Computed values

- SnPbSi (P-3m1, No. 164): LDA mean atomic volume 30.9 Å³ per atom
- ZnSnBi2 (I-42d, No. 122), uniaxial strain ε = +0.75% along [001]: HSE06 computed Eg 0.00 eV
- zincblende BeS, biaxially strained by -2% in the (111) plane: HSE06 computed Eg 4.00 eV; vs measured: unstrained BeS (F-43m): band gap 5.5 eV
- RhAlCu4 (P4/mmm): HSE06 mean atomic volume 12.5 Å³ per atom
- YNiCdSi2 (I-4m2, No. 119): HSE06 bulk modulus B 112 GPa
- Mg2SiGeAs4 (I-4): r2SCAN ρ_calc 3.880 g/cm3, nearest-neighbor distance averaged over all atoms 2.433 Å, unit cell dimension a 5.939 Å, unit-cell parameter c 10.89 Å, avg. NN distance at the As site (4 neighbors) 2.507 Å
- Ga5P4Sb (R3m): SevenNet-0 (machine-learned potential) enthalpy of formation -0.33 eV atom⁻¹
- Pb4SnTe5 (R-3m, No. 166): SOGGA enthalpy of formation -0.34 eV atom⁻¹
- SrRhGeSi2 (I4mm, No. 107): PET-OMat-S (machine-learned potential) enthalpy of formation -0.58 eV atom⁻¹
- beta-MoGe2: r2SCAN+SOC DOS within ~0.4 eV of EF 0.200 states/eV per atom
- Ga5N2As3 (R3m, No. 160): r2SCAN enthalpy of formation -0.19 eV atom⁻¹
- ordered Mg0.4Zn0.6O (I-4m2, No. 119), at a pressure of 1.5 GPa: r2SCAN computed minimum direct energy gap 1.923 eV; vs measured: Mg0.4Zn0.6O (alloy, wurtzite, P63mc): optical gap 4.35 eV (film, 298 K, direct-gap plot, excitonic edge, barrier layer, optical transmittance)
- K2InF5 (P4/mmm, No. 123): HSE06 minimum optical phonon frequency ω_min at the Γ point (imaginary modes negative) -76.18 cm⁻¹
- r-BN: rev-vdW-DF2 (remark: without LO-TO splitting) highest Γ-point phonon frequency 1345 cm⁻¹; vs measured: highest zone-centre phonon 1366 cm⁻¹ (rhombohedral, ABC stacking, powder, Raman spectroscopy)
- Hf2TiS6 (P-3m1, No. 164): rVV10 mean atomic volume 21.7 Å³ per atom
- Zr4CN (I-4m2): PET-OMAD-S (machine-learned potential) mean atomic volume 16.5 Å³ per atom
- YMgNS (R-3m, No. 166): HSE06+D3(BJ) enthalpy of formation -1.42 eV atom⁻¹
- Mg3CdZn2O6 (P3m1, No. 156): SevenNet-l3i5 (machine-learned potential) (remark: without LO-TO splitting) highest Γ-point phonon frequency 594 cm⁻¹
- ordered Hf0.5Ti0.5NbC2 (P2/m, No. 10): r2SCAN+SOC mean atomic volume 11.3 Å³ per atom
- ordered InP0.5As0.5 (R3m, No. 160), biaxially strained by +2% in the (0001) plane: GFN1-xTB (tight binding) mean atomic volume 27.9 Å³ per atom
- La2Ni3Ge (P-6m2, No. 187): PBEsol ρ0λ within the basal plane 15.73 10⁻¹⁶ Ω m², ρλ product along [001] 31.14 10⁻¹⁶ Ω m², Hill-averaged Poisson ratio 0.368, isotropic aggregate VP 4.227 km s⁻¹, speed of sound (shear waves, polycrystal) 1.933 km s⁻¹, Debye temperature from elastic constants 241.4 K
- MnTiO3-I: PBEsol enthalpy of formation -2.45 eV atom⁻¹; vs measured: formation enthalpy -1359 kJ/mol (298 K, Kubaschewski's thermochemical tables)
- Hf3S5Se (Cm, No. 8): r2SCAN+D3(BJ) mean atomic volume 22.9 Å³ per atom
- Hf2ZrTe3H6 (Cm): PBEsol mean atomic volume 13.4 Å³ per atom
- ZnN2F2 (C2/m, No. 12), at a pressure of 2 GPa: HSE06+D3(BJ) computed Eg 7.50 eV
- In3Al3PN5 (P3m1, No. 156): r2SCAN mean atomic volume 14.2 Å³ per atom
- MnSe2 (P6_3/mmc, No. 194): BEEF-vdW (remark: not the ground state; without LO-TO splitting) highest Γ-point phonon frequency 263 cm⁻¹
- WAlS4 (C2/m, No. 12): r2SCAN+SOC enthalpy of formation -0.79 eV atom⁻¹
- CaAuInGa (C2/m), at 4.5 GPa: PET-OMat-S (machine-learned potential) (remark: without LO-TO splitting) highest Γ-point phonon frequency 210 cm⁻¹
- chalcopyrite MgSiP2 (I-42d, No. 122): PET-OMAD-S (machine-learned potential) bulk modulus B 74 GPa
- HfAu2Al (Fm-3m): SCAN enthalpy of formation -0.74 eV atom⁻¹
- Au2AgZn (P4/mmm, No. 123), at a pressure of 12 GPa: AM05 computed Eg 0.00 eV